DFT results

| formula | symmetry | case | functional | remark | result | measured |
|---|---|---|---|---|---|---|
| CoRh8 | I4/mmm | - | PET-OMat-S (machine-learned potential) | - | E_form 0.03 eV per atom | - |
| IrSiTi | Pnma | - | PBEsol | - | V/N 14.3 Å^3/atom | - |
| Sb2Te3 | R-3c | - | PET-OMAD-S (machine-learned potential) | - | V/N 34.9 Å^3/atom | Sb2Te3 (R-3m): volume = 31.97 Å³/atom (302 K, diffraction) |
| CdPb3SSe3 | Imm2 | under uniaxial strain of +1% in the [100] direction | M06-SX | - | calculated bandgap 1.52 eV | - |
| ordered Ga0.75Al0.25As0.625Sb0.375 | R3m | - | PET-OMAD-S (machine-learned potential) | - | V/N 25.0 Å^3/atom | - |
| ordered CrSeCl0.5I0.5 | Pmm2 | - | r²SCAN | doubtful: it includes the strain energy of another functional's geometry | E_form -0.96 eV per atom | - |
| MnGeSe4 | P2/m | spins alternating (010) planes | HSE06 | - | highest spin moment of any atom 3.491 μB | - |
| C14H8Se2 | P2_1/c | - | r2SCAN+rVV10 | - | calculated bandgap 2.54 eV | - |